Computed values

PBE0 predicts that Ca4O20Si4Ti3Zr [P-1, #2] has a calculated E_gap of 5.70 eV.
HSE06 with spin-orbit coupling predicts that tin disulfide (SnS2) [R-3m, #166] has a calculated E_gap of 2.26 eV. In experiments on SnS2 (P-3m1), the band gap is 2.17 eV.
r2SCAN gives LiSnBi3 [R3m] a calculated E_gap of 0.00 eV.
HSE06 predicts that vanadium disulfide (VS2) [I-4m2, #119] has a calculated E_gap of 0.25 eV.
DD-r2SCANH with spin-orbit coupling predicts that Zn2BeO3 [Imm2] has a calculated E_gap of 4.79 eV.
HSE06 predicts that sodium metavanadate (NaVO3) [Cc, #9] has a calculated E_gap of 3.41 eV. Measurements on NaVO3 (C2/c) find a band gap of 3.1 eV (powder, 295 K, diffuse reflectance).
r2SCAN gives GeIn2PdS4 [P1, #1] a calculated E_gap of 1.15 eV.
HSE06 predicts that AlRu4SiTaTi [P4/mmm, #123] has a calculated E_gap of 0.37 eV.
HSE06 gives AuBiCa2 [Fm-3m, #225] (remark: without spin-orbit coupling) a calculated E_gap of 0.00 eV.
rev-vdW-DF2 gives S2TaTl3 [R3m, #160] a calculated E_gap of 0.00 eV.
r2SCAN gives Cr3Hf4Na2O24Si3 [P1, #1] a calculated E_gap of 1.29 eV.
DD-RSH-CAM with spin-orbit coupling gives Br3MgNa [Pnma, #62] a calculated E_gap of 6.36 eV.